Calculated properties

According to DFT-PBE, Zr5CuPb3 in P63/mcm (-0.5% biaxial strain in the (0001) plane) has a volume per atom of 21.9 Å³ per atom.

At the DFT-r2SCAN level, Hf<sub>4</sub>WC<sub>5</sub> in R-3m (+1.6% uniaxial strain parallel to [0001]) shows a calculated band gap of 0.00 eV.

According to MACE-MPA-0 (machine-learned potential), IrPtNi2Si4 in Pm (+0.5% uniaxial strain along [001]) has a strain energy of 0.138 meV atom⁻¹ and a σ<sub>uniaxial</sub> (tensile > 0) of 0.670 GPa.

According to rVV10, ScGaO<sub>3</sub> in Cm (-2.4% isotropic strain within the (010) plane) has a CBM effective mass of 0.41 m_0.

According to DFT-PBEsol, YGa<sub>2</sub> in P6/mmm has a N(E) within ~0.2 eV of E<sub>F</sub> of 0.416 states/eV per atom, a Voigt–Reuss–Hill shear modulus of 58.64 GPa, an E<sub>Hill</sub> of 141.8 GPa, a single-crystal elastic constant C11 of 190.0 GPa, a single-crystal elastic constant C12 of 54.18 GPa and a single-crystal elastic constant C13 of 46.91 GPa.

According to GW (G₀W₀@PBE), SrTiN2 in P4/nmm (at 20 GPa) has a calculated band gap of 1.65 eV. Experiment gives SrTiN2 (P4/nmm) at ambient pressure a band gap of 1.63 eV (polycrystal, optical absorption edge).

According to DFT-PBEsol, orthorhombic NiGe in Pnma (-2.4% biaxial strain in the (100) plane) (remark: doubtful) has a strain energy of 9.674 meV atom⁻¹.

At the GW (G₀W₀@PBE) level, Ga<sub>2</sub>GeSiO<sub>7</sub> in Cm shows a calculated lowest direct bandgap of 5.125 eV.